First-principles data

When VZn₂O₄ (space group Fd3̄m) is calculated with r²SCAN, the cell volume per atom is 11 A^3/atom.
When VPt (space group P4/mmm) (-1% biaxial strain in the (001) plane) is calculated with GGA-PBEsol, the cell volume per atom is 14 A^3/atom. In the lab, unstrained VPt (P4/mmm) shows a volume of 14.08 Å³/atom (diffraction).
We ran r²SCAN on Mg₂PH (space group R3̄m) and found that its cell volume per atom is 15 A^3/atom.
We ran PET-OMAD-S (machine-learned potential) on ordered Hf₀.₂₅Zr₀.₇₅ (space group Pmm2) and found that its cell volume per atom is 22 A^3/atom.
We ran SevenNet-0 (machine-learned potential) on FePdRhGe (space group F-43m) and found that its cell volume per atom is 14 A^3/atom.
We ran PET-OMat-S (machine-learned potential) on RhIrCa₂N₂ (space group Pmmm) and found that its cell volume per atom is 17 A^3/atom.
When half-Heusler SnPtMg is calculated with PBEsol+SOC, the cell volume per atom is 21 A^3/atom.
When Te4Bi3AsSe2 (space group Cm) is calculated with r²SCAN+D3(BJ), the cell volume per atom is 32 A^3/atom.